| Formula | Space group | System | Functional | Remark | Magnetic moment per atom [μ_B/atom] | measured |
|---|---|---|---|---|---|---|
| GdScO2 | R-3m | at 8 GPa | r2SCAN | - | 1.75 | - |
| K2FeGeTe4 | I-42m | +0.5% uniaxial strain along [001] | r2SCAN+rVV10 | - | 0.50 | - |
| Sc3Zr2TiCo6 | Cmmm | +2.4% biaxial strain in the (001) plane | PBEsol | - | 0.20 | - |
| omega-iron | - | - | HSE06 | - | 3.04 | Fe (phase not stated): saturation moment per atom 2.22 μB (bulk crystalline) |
| MgV2Te4 | C2/m | - | PBEsol+SOC | - | 0.58 | - |
| FeCu5Pt2 | I4/mmm | - | BEEF-vdW | not the ground state | 0.45 | - |
| AgMn2AlO4 | I-42m | - | r2SCAN | not the ground state | 1.25 | - |
| Mn2CoAl | P4mm | - | mTASK | - | 2.20 | Mn2CoAl (F-43m): saturation moment per atom 0.5 μB (polycrystal, 5 K, SQUID magnetometry) |
| FeCuN | P4/nmm | at 12 GPa | HSE06 | - | 1.40 | - |
| BaEu4La | P4/mmm | - | HSE06 | - | 5.08 | - |
| Ti3Ag4 | I4/mmm | - | r2SCAN | - | 0.12 | - |
| Co2FeSi | Fm-3m | -3.6% uniaxial strain along [001] | HSEsol | - | 1.50 | unstrained Co2FeSi (Fm-3m): saturation moment per atom 1.482 μB (powder, 4.2 K, SQUID magnetometry) |
| Mn2CoGe | F-43m | +1.5% uniaxial strain along [001], other dimensions held | PBEsol+SOC | - | 1.68 | unstrained Mn2CoGe (F-43m): saturation moment per atom 0.7475 μB (polycrystal, 5 K, SQUID) |
| MnGa | Cmcm | - | PBEsol+SOC | - | 1.41 | - |
| L12 CrPd3 | Pm-3m | -1.5% uniaxial strain along [001] | HSE06 | - | 0.08 | - |
| CrTaF6 | Fm-3m | - | r2SCAN | doubtful: two programs disagree under PBEsol | 0.62 | - |
| YFe2GeSi | I4mm | +1.5% biaxial strain in the (001) plane | HISS | doubtful: the cell isn't fully relaxed | 1.14 | - |
| Co5Pd | P-3m1 | at 15 GPa | PBEsol+SOC | - | 1.41 | - |
| Sc4LiCu | Cmmm | - | r2SCAN | - | 0.40 | - |
| RuNO2F6 | Cmmm | at 1.5 GPa | r2SCANh | - | 0.30 | - |
| Mo3Mn | Cmmm | - | r2SCAN | - | 0.66 | - |
| LaMnFeGe2 | I-4m2 | on the lattice of LaMnFeSi2 | HSE03 | - | 1.38 | - |
| VPd2Pt | P4/mmm | -2.4% biaxial strain in the (100) plane | PBEsol | - | 0.30 | - |
| Cr2Se3S | Cm | - | r2SCAN+rVV10 | doubtful: it relaxed to a cell whose proportions differ from the given one's by over 8% | 0.67 | - |